rhombohedral AsAlO<sub>3</sub> (space group R3m, rhombohedral) (at a pressure of 6 GPa) was studied in PBEsol+D3(BJ), where its conduction-band effective mass equals 0.62 m_e.
Zn4S3Te (space group Cm) (at 8 GPa) was studied in GLLB-SC, where its conduction-band effective mass equals 0.21 m_e.
Within RPBE, NbAsO5 (space group P4/nmm) (+2% uniaxial strain along [110]) is found to have a conduction-band effective mass of 0.47 m_e.
Within RPBE, InAl3As4 (space group P-43m) (+2.25% uniaxial strain along [001], other dimensions held) is found to have a conduction-band effective mass of 0.08 m_e.
When unstrained CdGa2Se4 (I-4) is measured, the electron mass is 0.14 m_e (single crystal, 13 K, analysis of measured exciton spectra). defect chalcopyrite CdGa<sub>2</sub>Se<sub>4</sub> (-1% equibiaxial strain in (001)) was studied in DFT-PBE, where its conduction-band effective mass equals 0.14 m_e.
Within DFT (LDA), orthorhombic Ge<sub>2</sub>Si (space group Imm2, orthorhombic) (at a pressure of 8 GPa) (remark: doubtful) is found to have a conduction-band effective mass of 0.24 m_e.
cubic BaSnHfTiO<sub>6</sub> (space group F-43m, cubic) was studied in LAK, where its conduction-band effective mass equals 0.79 m_e.
Within PBE+D3, monoclinic Mg<sub>2</sub>HgZnTe<sub>4</sub> (space group Cm, monoclinic) is found to have a conduction-band effective mass of 0.11 m_e.
Within r²SCAN+rVV10, tetragonal ordered Sn<sub>0.5</sub>Si<sub>0.5</sub>C (space group P-4m2, tetragonal) is found to have a conduction-band effective mass of 0.30 m_e.
Within mBJ, hexagonal Hf<sub>3</sub>Si<sub>3</sub>N<sub>8</sub> (space group P-6, hexagonal) is found to have a conduction-band effective mass of 0.50 m_e.
Experimentally, SnO2 (P42/mnm) has an electron mass of 0.3 m_e (density-of-states). Within PBE+D3, SnO2 (space group Fddd) is found to have a conduction-band effective mass of 0.37 m_e.
B6N5As (space group Cm) was studied in GFN1-xTB (tight binding) (remark: doubtful), where its conduction-band effective mass equals 2.70 m_e.
Within LAK, CsRbSnF6 (space group P3m1) is found to have a conduction-band effective mass of 0.61 m_e.
Within r²SCAN+rVV10, GeBiSb3Se7 (space group P3m1) is found to have a conduction-band effective mass of 0.15 m_e.
Within DFT (LDA), Y2AlGaO6 (space group R3) is found to have a conduction-band effective mass of 0.58 m_e.
monoclinic YSc<sub>2</sub>In<sub>3</sub>N<sub>6</sub> (space group C2/m, monoclinic) (+1% equibiaxial strain in (010)) was studied in revTPSS, where its conduction-band effective mass equals 0.19 m_e.
Within r²SCAN+D3(BJ)-ATM, monoclinic Li<sub>2</sub>In<sub>2</sub>SeS<sub>3</sub> (space group C2, monoclinic) is found to have a conduction-band effective mass of 0.30 m_e.
NaLiNb2O6 (space group R3) (+1.5% biaxial strain in the (0001) plane) was studied in PW91 (remark: doubtful: the k-points may have missed a band edge, or a crossing of bands), where its conduction-band effective mass equals 1.18 m_e.
Within LAK, AgCdVO4 (space group Pnma) (-3.6% uniaxial strain along [001], other dimensions held) is found to have a conduction-band effective mass of 0.98 m_e.
Within WC, a two-dimensional (2D) nanosheet of SnGeSSe (+2% uniaxial strain along the shortest lattice vector) is found to have a conduction-band effective mass of 0.16 m_e.
trigonal S (space group P3<sub>1</sub>21, trigonal) was studied in DFT-PBEsol, where its conduction-band effective mass equals 1.44 m_e.
Within mBJ, La2Y2Al2O9 (space group P3m1) is found to have a conduction-band effective mass of 1.05 m_e.
cubic Ge<sub>3</sub>N<sub>4</sub> (space group I-43d, cubic) (-2.4% axial strain in the [110] direction) was studied in DFT-PBEsol, where its conduction-band effective mass equals 0.22 m_e.
trigonal Ga<sub>4</sub>Al<sub>2</sub>P<sub>3</sub>As<sub>3</sub> (space group P3m1, trigonal) (-1% axial strain in the [11-20] direction) was studied in r²SCAN+D3(BJ) (remark: doubtful), where its conduction-band effective mass equals 0.29 m_e.